DFT results

crystal & space group & case & functional & remark & volume per atom [Å³/atom] & lab value \\
\hline
Ga$_{2}$O$_{3}$ (gallium sesquioxide) & P$\bar{3}$m1 & - & SevenNet-l3i5+D3(BJ) (machine-learned potential) & doubtful: it relaxed to a cell whose proportions differ from the given one's by over 8% & 11 & Ga2O3 (C2/m): volume 10.44 Å³/atom (273 K, diffraction) \\
rutile germanium(IV) oxide & P4$_{2}$/mnm & biaxially strained by +1.5% in the (001) plane & PET-OMat-S (machine-learned potential) & - & 10 & unstrained GeO2 (P42/mnm): volume 9.21 Å³/atom (diffraction) \\
rock-salt GeSe & Fm-3m & - & revPBE & - & 24 & GeSe (Pnma): volume 22.57 Å³/atom (diffraction) \\
fcc metallic silver & - & - & GFN1-xTB (tight binding) & - & 19 & volume 17.06 Å³/atom (diffraction) \\
In3PAsSb & Cm & - & PET-OMat-S (machine-learned potential) & - & 31 & - \\
KNaH2Te2 & Pm & - & WC & - & 26 & - \\
gallium aluminum phosphide GaAlP$_{2}$ & R3m & under 3 GPa pressure & MACE-MPA-0 (machine-learned potential) & - & 20 & - \\
AuCuSnBi & P3m1 & - & PBEsol & - & 22 & - \\
intermetallic CuAuSn$_{8}$ & C222 & - & WC & - & 25 & - \\
CaMnF$_{2}$I$_{2}$ & R$\bar{3}$m & - & PET-OMat-S (machine-learned potential) & - & 34 & - \\
cubic perovskite CaSnO3 & Pm-3m & at 10 GPa & PET-MAD-S 1.6+D3(BJ) (machine-learned potential) & - & 12 & CaSnO3 (Pm-3m) at ambient pressure: volume 10.97 Å³/atom (diffraction) \\
SnSiO$_{4}$ & C222$_{1}$ & - & PBE & - & 17 & - \\
niobium vanadium oxide NbVO$_{5}$ & Cm & - & PBE & - & 14 & - \\
trigonal platinum dibismuthide & P31m & - & r2SCAN+D3(BJ) & - & 26 & PtBi2 (Pa-3): volume 25.08 Å³/atom (diffraction) \\
YBO$_{3}$ (yttrium orthoborate) & Pnma & under 3 GPa pressure & PBEsol & - & 10 & YBO3 (Cmcm) at ambient pressure: volume 10.89 Å³/atom (diffraction) \\
potassium lanthanum ruthenium oxide KLaRu$_{2}$O$_{6}$ & Amm2 & biaxially strained by +3% in the (001) plane & PBEsol & - & 12 & - \\